Calculated properties

Task: estimate the G₀W₀@r2SCAN result for Na2Ga2GeS6 [Fdd2, no. 43] (on the r2SCAN structure).
Answer: calculated Eg 4.5 eV
When it is measured, the band gap is 3.1 eV (orthorhombic).

Q: What does PBE+U give for Ba2NiWO6 [Fm-3m]?
A: The calculated Eg is 3.3 eV.
Experiment gives Ba2NiWO6 (Fm-3m) a band gap of 3.2 eV (powder, UV-visible diffuse reflectance).